DFT results

Crystal	Symmetry	Case	Theory	Remark	Result	measured
thiospinel FeIn2S4	-	non-spin-polarized	DFT (PBE)	-	computed band gap 0.00 eV	FeIn2S4 (alloy, Fd-3m): band gap 1.45 eV (80 K, optical transmission)
monoclinic Ge2SeTe	P21/m, No. 11	-	HSE06@PBE	-	computed smallest direct gap 0.513 eV	-
orthorhombic SrSnO3	Pnma, No. 62	external pressure of 2.5 GPa	PET-MAD-S 1.6 (machine-learned potential)	-	enthalpy relative to the Pm-3m phase -37.44 meV per atom	-
Zr3VC4	Pm-3m	+1% biaxial strain in the (110) plane	DFT (r2SCAN)	-	DOS within ~0.2 eV of E_F 0.329 states/eV per atom; E_strain 3.919 meV per atom; mean biaxial stress (tension positive) 5.128 GPa	-
tetragonal SrMg2N2	P4mm, No. 99	under uniaxial strain of -1.5% in the [100] direction	AM05	-	electron band mass 0.22 mₑ	-
cubic ZrCoAs	F-43m, No. 216	-	DFT (LDA)	without LO-TO splitting	highest-frequency Γ mode without LO–TO splitting 264 cm-1	-
tetragonal ZrTiO4	P-4m2, No. 115	-	DFT (PBEsol)	-	computed smallest direct gap 2.418 eV	ZrTiO4 (alloy, Pbcn): band gap 3.65 eV (diffuse reflectance at room temperature)
trigonal TaWC	P3m1, No. 156	fixed HfWC cell	rev-vdW-DF2	-	DOS within ~0.2 eV of E_F 0.363 states/eV per atom; mean Fermi velocity ⟨v_F⟩ 6.532 10⁵ m/s	-
CsCl-type HfRu	-	-	optB88-vdW	-	bulk modulus K 200 GPa	-
Sn2Ge2Se5S3	-	sheet	DFT (PBE)	-	electron band mass 0.38 mₑ	-
HfNb2TiO8	Cmm2	-	LAK	doubtful: it includes the strain energy of another functional's geometry	heat of formation -3.14 eV per atom	-
hexagonal La2O3	P-3m1	-	DFT (PBE)	-	shear modulus (VRH average) 36.75 GPa; VRH-averaged elastic modulus E 99.51 GPa; c11 196.1 GPa; c12 117.3 GPa; c13 77.22 GPa	-
rhombohedral ZnSiN2	R3m, No. 160	-1.5% equibiaxial strain in (10-10)	r2SCAN+rVV10	-	computed band gap 1.15 eV	-
orthorhombic Ti3TaIrCu5	Amm2, No. 38	external pressure of 8 GPa	DFT (r2SCAN)	-	average volume per atom 13.4 Å³/atom	-
orthorhombic Ba2ZrTiO6	Amm2, No. 38	+2% equibiaxial strain in (001)	PET-OMAD-S (machine-learned potential)	-	average volume per atom 14.2 Å³/atom	-
Al3GaSb4	P-43m	-2% biaxial strain in the (001) plane	PET-OMAD-S (machine-learned potential)	-	E_strain 5.620 meV per atom; mean biaxial stress (tension positive) -1.594 GPa	-
monoclinic Sr3CdFe2O6	C2/m, No. 12	+0.8% equibiaxial strain in (100)	DFT (PBE)	-	longest Sr–neighbour distance in the first coordination sphere 2.763 Å; lattice strain Δd/d_0 of the (100) planes -0.610 %	-
CdCl2	R-3m	-	PET-OMAD-S+D3(BJ) (machine-learned potential)	-	average volume per atom 23.4 Å³/atom	volume 24.94 Å³/atom (diffraction)
TiSiO4	Cmmm	-1.5% biaxial strain in the (010) plane	PET-OMat-S (machine-learned potential)	-	E_strain 10.07 meV per atom; mean biaxial stress (tension positive) -11.86 GPa	-
tetragonal Al4PAs2Sb	I-42m, No. 121	-	DFT (r2SCAN)	-	computed smallest direct gap 1.550 eV	-
Mg4PbSiO8	F-43m	+3% biaxial strain in the (111) plane	DFT (PBEsol)	doubtful	hole effective mass (harmonic mean over directions) 2.309 mₑ	-
cubic CsGeBr3	-	-	AM05	-	hole effective mass (harmonic mean over directions) 0.048 mₑ	-
rhombohedral NaNbO3	R3c, No. 161	+2.4% biaxial (0001) strain at constant perpendicular cell length	DFT (PBEsol)	-	E_strain 10.33 meV per atom; mean biaxial stress (tension positive) 5.765 GPa	-
spinel MnFe2O4	Fd-3m	-	PBE+U	-	largest local magnetic moment (spin contribution) 4.480 μB	ordered moment 4.6 μB (spinel, for Mn, 4.2 K, tetrahedral A-site average, about 81% Mn, rest Fe, neutron diffraction)
CrNbS4	Cmmm	-1% uniaxial strain along [001]	PET-OMat-S (machine-learned potential)	-	average volume per atom 19.2 Å³/atom	-
orthorhombic YNbO4	Cmmm, No. 65	-	DFT (PBEsol)	-	electron band mass 0.83 mₑ	-
tetragonal YPt2CdP	P4/nmm, No. 129	-	DFT (r2SCAN)	-	average volume per atom 19.4 Å³/atom	-
trigonal CdHgZnS3	P3m1, No. 156	-	MACE-MPA-0 (machine-learned potential)	without LO-TO splitting	highest-frequency Γ mode without LO–TO splitting 295 cm-1	-
hexagonal Hf5Ga3	P63/mcm, No. 193	+2.4% equibiaxial strain in (0001)	DFT (r2SCAN)	-	average volume per atom 20.0 Å³/atom	unstrained Hf5Ga3 (P63/mcm): volume 19.48 Å³/atom (diffraction)
tetragonal Pb3ZrTi2O9	P4mm, No. 99	-	DFT (r2SCAN)	-	hole effective mass (harmonic mean over directions) 0.631 mₑ	-
monoclinic GaAlInP3	Cm, No. 8	-	DFT (r2SCAN)	-	average volume per atom 22.1 Å³/atom	-
trigonal CoMg2	P-3m1, No. 164	-	DFT (r2SCAN)	-	DOS within ~0.2 eV of E_F 0.366 states/eV per atom; mean Fermi velocity ⟨v_F⟩ 5.901 10⁵ m/s; near-E_F spin polarization -14.65 %; largest local magnetic moment (spin contribution) 1.606 μB	-